First-principles data

- Al8Co4Sc [I4/mmm, No. 139], +1.6% equibiaxial strain in (110): GGA-PBEsol volume per atom 13.8 A^3/atom
- Ni3Pt3Fe2 [P4mm, No. 99], -1% equibiaxial strain in (001): EAM (force field) volume per atom 12.2 A^3/atom
- Cd7S5Se2 [R3m]: GGA-PBE effective mass of electrons 0.09 mₑ
- 2H-InAgO2, -3% equibiaxial strain in (0001): GGA-PBE (remark: without LO-TO splitting) highest-frequency Γ mode without LO–TO splitting 618 cm^-1 [experiment: unstrained InAgO2 (3-layer polytype, R-3m): highest zone-centre phonon = 614 cm⁻¹ (powder, Raman)]
- GaP [F-43m], on the lattice of GaAs: HSEsol computed min. direct gap 1.323 eV [experiment: unstrained GaP (zincblende, F-43m): smallest direct gap = 2.8 eV (0 K)]
- Zr2YKO6 [P4/mmm, No. 123]: r2SCAN meta-GGA mh* (harmonic average over directions) 1.615 mₑ
- ordered MoS0.5Se1.5 [P-6m2, No. 187], -1.5% equibiaxial strain in (0001): GGA-PBEsol effective mass of electrons 0.58 mₑ
- Sr3NiFe2O6 [P4/mmm]: SevenNet-l3i5 (machine-learned potential) C44 33.02 GPa
- ordered Sn0.25Ge0.75O [Pm, No. 6]: DFT-LDA mh* (harmonic average over directions) 0.579 mₑ
- SnIn [P6_3/mmc, No. 194]: r2SCAN meta-GGA E_f 0.11 eV atom⁻¹
- pyrite-type PtSb2, +3% equibiaxial strain in (001): PET-OMat-S (machine-learned potential) energy relative to the unstrained structure 24.70 meV/atom, ⟨σ∥⟩ (tension positive) 5.256 GPa
- ZrHfCo4Si4 [C2/m, No. 12], +1.5% equibiaxial strain in (100): r2SCAN meta-GGA density of states within about 0.2 eV of the Fermi energy 0.535 states/eV per atom
- Au2YSi2 [I4/mmm, No. 139]: r2SCAN meta-GGA density of states within about 0.2 eV of the Fermi energy 0.222 states/eV per atom
- SnMn2S4 [Cmmm, No. 65], +2.4% equibiaxial strain in (001): GGA-PBEsol maximum local spin moment 4.120 μ_B, energy relative to the unstrained structure 6.742 meV/atom, ⟨σ∥⟩ (tension positive) 2.464 GPa
- InNaClBr [Amm2, No. 38]: rev-vdW-DF2 crystal density 3.601 g cm⁻³, average nearest-neighbor distance 2.864 angstrom, a 4.344 angstrom, lattice parameter b 4.221 angstrom, lattice constant c 12.74 angstrom, mean bond length between the Na site and its 3 nearest neighbours 2.913 angstrom
- ordered BeSe0.75S0.25 [P-43m, No. 215], -3% equibiaxial strain in (111): GGA-PBE a 5.025 angstrom, crystal density 3.998 g cm⁻³, average nearest-neighbor distance 2.139 angstrom, minimum first-shell distance around S 2.101 angstrom, first-shell S bond distance (max.) 2.146 angstrom, strain component in the direction normal to (111) 1.181 %
- AlTi6SiC4 [P-6m2, No. 187]: GGA-PBE a 3.078 angstrom, lattice constant c 18.18 angstrom, crystal density 4.348 g cm⁻³, average nearest-neighbor distance 2.221 angstrom, minimum first-shell distance around Ti 2.077 angstrom, first-shell Ti bond distance (max.) 2.203 angstrom [experiment: Ti3Si0.5Al0.5C2 (alloy, P63/mmc): density = 4.35 g/cm³ (polycrystal, 298 K)]
- NiTaSi2 [Pmn2_1, No. 31]: GGA-PBE crystal density 9.143 g cm⁻³, average nearest-neighbor distance 2.433 angstrom, a 4.080 angstrom, lattice parameter b 5.351 angstrom, lattice constant c 4.923 angstrom, mean bond length between the Ta site and its 11 nearest neighbours 2.761 angstrom
- NbLaSe4 [P-4m2, No. 115]: GGA-PBEsol computed E_gap 0.00 eV
- B1 KH: HSE03 computed E_gap 4.26 eV
- HfGeO4 [Cmmm]: GGA-PBEsol effective mass of electrons 0.34 mₑ
- TaHfGeO6 [Imm2, No. 44], under an applied pressure of 10 GPa: r2SCAN meta-GGA volume per atom 9.8 A^3/atom
- AlGaN2O8 [C2, No. 5], +1.6% equibiaxial strain in (001): GGA-PBE volume per atom 11.3 A^3/atom
- Ga4TeSe2S [P3m1, No. 156]: r2SCAN+rVV10 (remark: without LO-TO splitting) highest-frequency Γ mode without LO–TO splitting 323 cm^-1
- perovskite-type NbRbO3 [Amm2, No. 38], -2.4% [001] uniaxial strain: GGA-PBEsol volume per atom 13.2 A^3/atom [experiment: unstrained NbRbO3 (Amm2): volume = 13.63 Å³/atom (300 K, diffraction)]
- CuPt-ordered In0.5Ga0.5As, +2.4% equibiaxial strain in (0001), other strain components zero: GGA-PBE frequency of the lowest Γ-point optical mode (negative values denote imaginary frequencies) 50.84 cm^-1
- WSiC2 [P3m1, No. 156]: PET-MAD-S 1.6 (machine-learned potential) volume per atom 11.4 A^3/atom
- B2CS [P3m1]: HSE06@PBE computed E_gap 2.38 eV
- SnHfO4 [Cmmm, No. 65], +1.6% equibiaxial strain in (100): AM05 effective mass of electrons 0.30 mₑ
- VMo3S6Se2 [Pm]: r2SCAN+D3(BJ) crystal density 5.215 g cm⁻³, average nearest-neighbor distance 2.395 angstrom, a 5.554 angstrom, lattice parameter b 3.204 angstrom, lattice constant c 12.33 angstrom, lattice angle β of the conventional cell 90.30 °
- KCl: GW (G₀W₀@PBEsol) computed E_gap 8.04 eV [experiment: band gap = 8.5 eV (rock-salt, approximate)]
- Zr4TaNbMo2N8 [Fmm2], +1% biaxial strain in the (001) plane: GGA-PBEsol a 6.105 angstrom, lattice parameter b 11.10 angstrom, lattice constant c 10.40 angstrom, crystal density 8.885 g cm⁻³, average nearest-neighbor distance 2.205 angstrom, minimum first-shell distance around Nb 2.197 angstrom